DFT results

Calculations on C11b Ti₂Pd (under biaxial strain of -4.5% in the (100) plane) with PBEsol yield a cell volume per atom of 15.0 Å³/atom. As measured, unstrained Ti2Pd (I4/mmm) has a volume of 16.00 Å³/atom (diffraction).
Calculations on Ba2AuIn3 [Cm] with HSE06 yield a cell volume per atom of 31.3 Å³/atom.
With SevenNet-0 (machine-learned potential), we obtain for Li₃NbS₃Te [R3m] a cell volume per atom of 30.1 Å³/atom.
With LAK, we obtain for RhCuAl2 [P63mc] a cell volume per atom of 14.7 Å³/atom.
With PET-OMat-S (machine-learned potential), we obtain for CuAl [Pnma] a cell volume per atom of 14.1 Å³/atom. Experimentally, CuAl (C2/m) has a volume of 14.03 Å³/atom (diffraction).
Calculations on Ga4AlN4As [I-4m2] with PBEsol yield a cell volume per atom of 13.0 Å³/atom.
Calculations on BAl₃P₃As [P3m1] with GFN1-xTB (tight binding) yield a cell volume per atom of 19.1 Å³/atom.
With mBEEF, we obtain for Mo₃Pd [Pm-3n] a cell volume per atom of 15.1 Å³/atom.